Computed values

1. Cs₂CuNbSe₄ [Fddd]: LAK calculated band gap 1.92 eV
2. scheelite-type CaMoO₄, r2SCAN-optimized structure: CAM-B3LYP calculated band gap 8.09 eV [measured: band gap 4.5 eV (tetragonal scheelite, single crystal, optical absorption)]
3. CaZn₂P₂ [P-3m1]: HSEsol calculated band gap 1.43 eV
4. geversite (PtSb₂), r2SCAN-optimized structure: TASK calculated band gap 0.00 eV [measured: band gap 0.1 eV]